First-principles data

Formula, Symmetry, System, experimental value, Method, Result
ordered Mg0.25Hg0.25Cd0.5S(101) surface, I-42m, -, -, r2SCAN+rVV10, surface formation energy 0.72 J m⁻²
ordered Mg0.8Cd0.2Se, Cmc2_1, -, -, r2SCAN+rVV10, bulk modulus B 51 GPa
spinel ZnGa2O4, Fd-3m, temperature: 300, "thermal conductivity 22.1 W/(m K) (spinel, single crystal, 298 K)", HSE, "lattice thermal conductivity along the most conductive direction at 300 K from the Boltzmann transport equation with HSE06 23.32 W/(m·K); isotropic average of κ_l at 300 K in the absence of isotopic disorder (HSE06 Boltzmann transport calculation) 23.68 W/(m·K); τ_4ph⁻¹/τ_tot⁻¹ for heat-carrying phonons at T = 300 K (HSE06, Boltzmann equation) 4.2 %; κ-weighted median phonon MFP (HSE06, BTE, 300 K) 182.2 nm; lattice contribution to the a-axis thermal conductivity at 300 K (HSE06 + BTE) 23.32 W/(m·K); phononic thermal conductivity κ_ph parallel to the crystallographic b axis at 300 K from the BTE at the HSE06 level 23.32 W/(m·K)"
YIn2Sn, P4/mmm, -, -, r²SCAN, mass density 7.24 g/cc; energy above the convex hull of competing phases 13 meV atom⁻¹; cohesive energy of the solid 3.54 eV atom⁻¹; total DOS at the Fermi energy 0.42 per eV per atom
Nb3Ru5B2, P4/mbm, -, -, r²SCAN, mass density 10.08 g/cc; energy above the convex hull of competing phases -52 meV atom⁻¹; cohesive energy of the solid 6.83 eV atom⁻¹; total DOS at the Fermi energy 0.20 per eV per atom
Ba3SrO4, Pm-3m, -, -, HSE, calculated energy gap 3.46 eV
Ba2GdCu3O6, P4/mmm, temperature: 300, -, Boltzmann equation in the hybrid HSE06, average phonon linewidth-to-frequency ratio at 300 K from the Boltzmann transport equation with HSE06 3.57 %
YAlSe3, Pnma, "wavelength: 193, thickness: 2000, diameter: 80, bias: 5, gap: HSE06, bands: semilocal", -, "a photodiode's simulation (drift-diffusion, with HSE06's gap and AMSET on r2SCAN's bands)", photodiode cut-off frequency 2.42 GHz; quantum efficiency η at λ = 193 nm 100 %; product of 3 dB bandwidth and QE 2.42 GHz; saturation current density J_sat 182.4 A/cm²
wurtzite-derived Zn3MoN4(230) surface, -, -, -, r²SCAN, surface formation energy 1.06 J m⁻²
Sr2CaSi2N2(110) surface, P2_1/m, -, -, r²SCAN, electron work function 2.07 eV
Pd6Cd2B, Fm-3m, -, -, r²SCAN, net magnetization 0.00 μB per atom
NiAl3, Pnma, -, -, isotropic Eliashberg theory in r2SCAN, r2SCAN superconducting transition temperature from isotropic Eliashberg theory including any spin-orbit correction 0.0 K
ordered In0.5Al0.5Sb, P-4m2, -, -, Boltzmann equation in r2SCAN+rVV10, "off-diagonal share of the lattice thermal conductivity at 300 K from r2SCAN Boltzmann transport 0.28 %; lattice thermal conductivity anisotropy ratio κ_max/κ_min at 300 K (BTE, r2SCAN) 1.26; lowest directional κ_L at 300 K (r2SCAN, phonon BTE) 13.75 W/(m·K); mean relative phonon linewidth at 300 K (BTE, r2SCAN) 0.57 %; average lattice thermal conductivity at 300 K (r2SCAN+rVV10) 16.18 W/(m·K)"
Cu2SiSe2S, Cmc2_1, -, -, "r2SCAN, quasi-harmonic to first order", "r²SCAN orientation-averaged coefficient of linear thermal expansion at 300 K 11.5 ×10⁻⁶ K⁻¹; average linear thermal expansion coefficient from 300 to 1000 K calculated with r2SCAN 12.3 ×10⁻⁶ K⁻¹; r2SCAN-calculated mean Grüneisen constant at 300 K 1.34; α_V B_T (300 K, r²SCAN) 2.57 MPa/K"
stannite Cu2BeSnS4, -, -, -, r2SCAN+rVV10, volume per atom 18.1 Å^3/atom
ramsdellite TiO2, Pnma, -, bulk modulus 309 GPa (quasi-hydrostatic compression in a laser-heated diamond anvil cell), r2SCAN+rVV10, bulk modulus B 91 GPa
nordenskiöldine (CaSn(BO3)2), -, -, volume 10.96 Å³/atom (diffraction), HSE, volume per atom 11.0 Å^3/atom
Pd3Sn2Sb, Cmcm, -, -, r²SCAN, calculated energy gap 0.00 eV
Ba2Zn3F10, C2/m, -, -, r2SCAN+rVV10, net magnetization 0.00 μB per atom
ZnMnAl4S8, P-4, -, -, r2SCAN+rVV10, bulk modulus B 50 GPa
Zr3SiN, Cmcm, "wavelength: 633, thickness: 10", -, r²SCAN, CIE b* 1; C*_ab 1; solar absorption efficiency of a flat surface 47 %; daylight transmittance at a film thickness of 10 nm 29 %; width of the hyperbolic energy window 0.00 eV; reflectance difference between polarizations at 633 nm 2 points
Bi4MgO9(11-1) surface, P2/c, -, -, r²SCAN, ionisation energy 6.53 eV
Cu2ZnSnTe2Se2, P1, -, -, r2SCAN+rVV10, modulus of rigidity (G) 25 GPa; elastic modulus 67 GPa
Ca3Cu4Sn4, Immm, -, -, "r2SCAN, from the Fermi surface", direction-averaged plasma frequency 3.80 eV